First-principles data

PET-OMat-S+D3(BJ) (machine-learned potential) run on CsK3Ag4Ti2Te8 in Amm2, orthorhombic finished: mean atomic volume = 32 Å³ per atom
DFT (PBE) run on Ni2Ga3 in P-3m1 finished: mean atomic volume = 14 Å³ per atom; vs experimental value: volume 13.89 Å³/atom (diffraction)
rVV10 run on PdSe2O5 in C2/c finished: mean atomic volume = 15 Å³ per atom; vs experimental value: volume 14.49 Å³/atom (193 K, diffraction)
SevenNet-0 (machine-learned potential) run on orthorhombic tridymite (SiO2) in C2221 finished: mean atomic volume = 16 Å³ per atom; vs experimental value: volume 15.08 Å³/atom (diffraction)
DFT (PBEsol) run on GePbN2O in Cm, monoclinic finished: mean atomic volume = 16 Å³ per atom
DFT-LDA run on boron phosphide in Fm-3m, cubic finished: mean atomic volume = 10 Å³ per atom; vs experimental value: BP (F-43m): volume 11.77 Å³/atom (diffraction)
DFT (PBE) run on HfGeTe4 in Cmc21, orthorhombic finished: mean atomic volume = 31 Å³ per atom; vs experimental value: volume 29.03 Å³/atom (290 K, diffraction)
PBEsol+U run on Sr2HfTiO6 in Fm-3m, cubic finished: mean atomic volume = 13 Å³ per atom
DFT (PBEsol) run on zinc-blende AlP in F-43m finished: mean atomic volume = 20 Å³ per atom
DFT (PBEsol) run on Bi2GaAlSb4 in I-42m, tetragonal finished: mean atomic volume = 35 Å³ per atom
DFT (PBEsol) run on half-Heusler HfPtGe finished: mean atomic volume = 19 Å³ per atom
DFT (PBEsol) run on InGaNAs in Pmc21, orthorhombic finished: mean atomic volume = 18 Å³ per atom
DFT (PBE) run on wolframite-type scandium tantalate finished: mean atomic volume = 12 Å³ per atom
DFT (PBE) run on NbMo2 in Fmmm, orthorhombic finished: mean atomic volume = 17 Å³ per atom
DFT (PBEsol) run on MnFeCo6Si8 in R3, rhombohedral finished: mean atomic volume = 11 Å³ per atom
PBE+D3(BJ) run on ordered Sb2Se0.5S2.5 in Cm, monoclinic finished: mean atomic volume = 24 Å³ per atom
SCAN run on Ca2MgNi3H9 in P-3m1, trigonal finished: mean atomic volume = 8 Å³ per atom
Stillinger-Weber (force field) run on ordered Cd0.5Zn0.5S in P3m1, trigonal finished: mean atomic volume = 22 Å³ per atom
PBEsol+D3 run on LiBiO3 in R-3c finished: mean atomic volume = 12 Å³ per atom
r2SCAN meta-GGA run on TaZrN in P31m, trigonal finished: mean atomic volume = 15 Å³ per atom
r2SCAN meta-GGA run on WSO2 in P4/mmm finished: mean atomic volume = 17 Å³ per atom
MACE-MPA-0 (machine-learned potential) run on SiGe3N4O2 in P1 finished: mean atomic volume = 14 Å³ per atom
DFT (PBEsol) run on Na2LiRh3O6 in C2/m finished: mean atomic volume = 10 Å³ per atom
PET-MAD-S 1.6 (machine-learned potential) run on In2NAs in P3m1, trigonal finished: mean atomic volume = 21 Å³ per atom